Simulation summary

trigonal RhPt₃Al₆ (P3m1) / PBEsol / calculated bandgap energy 0.00 eV
zinc-blende Si₀.₅Ge₀.₅ (F4̄3m), (110) plane strained biaxially by +1.6%, remaining dimensions unchanged / WC / calculated smallest direct gap 1.122 eV
FeB (Pnma), -2.4% uniaxial strain along [010] / MACE-MPA-0 (machine-learned potential) / total energy per atom referenced to zero strain 3.865 meV per atom / applied uniaxial stress (σ > 0 for tension) -6.559 GPa
tetragonal lutetium orthoniobate (LuNbO₄) (P4̄m2), pressure: 8 GPa / r2SCAN / calculated bandgap energy 1.69 eV
trigonal CuNiSe₂ (P3m1) / PBEsol / volume per atom 18.0 Å^3/atom
antifluorite dirubidium sulfide (Fm3̄m), pressure: 3 GPa / PBEsol / unit-cell parameter a 7.359 Å / density ρ 3.384 g/cm^3 / average distance from each atom to its closest neighbor 3.186 Å / minimum first-shell distance around S 3.186 Å / distance from S to its farthest first-shell neighbor 3.186 Å / relative change in volume ΔV/V_0 -11.98 %; vs experiment: Rb2S (Fm-3m) at ambient pressure: a = 7.65 Å, density 2.9 g/cm³
MgCd2SeTe2 (P3m1), -2.4% uniaxial strain along [1-100] / PBEsol / min. optical phonon freq. at Γ (imag. as negative) 25.43 cm⁻¹
rhombohedral TiHfCN (R3m) / PBEsol / unit-cell parameter a 3.124 Å / c lattice constant 15.25 Å / density ρ 9.756 g/cm^3 / average distance from each atom to its closest neighbor 2.186 Å
BiSb₃S₆, freestanding sheet / PW91 / harmonic mean of the directional hole effective masses 0.728 m0
tetragonal perovskite PbVO₃ / r2SCAN / net magnetization 0.00 μB per atom
orthorhombic TiOHCl (Pmm2), (001) plane strained biaxially by -0.8% / LDA / electronic DOS in a window of about ±0.2 eV centered on the Fermi energy 0.584 states/eV per atom / mean carrier speed at the Fermi energy 1.832 10⁵ m/s / spin polarisation near the Fermi level -22.03 % / largest on-site spin moment 0.201 Bohr magnetons
trigonal GaAl₂BN₄ (P3m1) / SCAN / electron effective mass m* 0.31 m0
trigonal WRe₃Se₂Te₆ (P3m1) / rVV10 / net magnetization 0.14 μB per atom
trigonal TaSnSe₄ (P3̄m1), fixed VSnSe₄ cell / r²SCAN+rVV10 / electronic DOS in a window of about ±0.2 eV centered on the Fermi energy 0.321 states/eV per atom
WMoSe4 (Pmmn), -4.5% uniaxial strain along [001] / GFN1-xTB (tight binding) / volume per atom 18.7 Å^3/atom
hexagonal CeNiPdAl₃ (P6₃/mmc) / LAK / electronic DOS in a window of about ±0.4 eV centered on the Fermi energy 1.059 states/eV per atom
tetragonal ordered Ge₀.₅Si₂.₅N₄ (I4̄), (001) plane strained biaxially by +1.6% / PBE (remark: doubtful) / total energy per atom referenced to zero strain 5.420 meV per atom
2H-tungsten(IV) selenide / PET-OMat-S+D3(BJ) (machine-learned potential) (remark: without LO-TO splitting) / ω_max(Γ) 305 cm⁻¹; vs experiment: highest zone-centre phonon 310 cm⁻¹ (resonant Raman scattering)
monoclinic ordered Mg₀.₅Zn₀.₅O (Cm) / r2SCAN / min. NN distance for Zn 1.967 Å
trigonal ZrTiBr₃Cl₃ (P31m), (0001) plane strained biaxially by +1%, remaining dimensions unchanged / vdW-DF-C09 / net magnetization 0.04 μB per atom
monoclinic HfZrTi₂O₈ (Pm), (001) plane strained biaxially by +2% / r2SCAN / calculated bandgap energy 2.52 eV
trigonal AgAuBr₂ (P3m1) / HSE06@PBE (remark: doubtful: the step to a band edge, which was taken from another method's bands, may not hold here) / calculated bandgap energy 1.09 eV
Re3B (Cmcm), -1.5% uniaxial strain along [100], other dimensions held / PET-MAD-S 1.6 (machine-learned potential) / total energy per atom referenced to zero strain 3.881 meV per atom / applied uniaxial stress (σ > 0 for tension) -6.784 GPa
Sn3GeSi2N8 (Pm), +1% biaxial strain in the (001) plane / PBE (remark: doubtful) / harmonic mean of the directional hole effective masses 2.022 m0